## cubic cesium antimonide, -2.4% [110] uniaxial strain
PBEsol results
V/N: 45.9 Å3/atom

## LiNbO3-type magnesium titanate
SevenNet-0 (machine-learned potential) results
formation enthalpy: -2.97 eV atom⁻¹
lab value: MgTiO3 (R-3): formation enthalpy -1570 kJ/mol (298 K, Kubaschewski's thermochemical tables)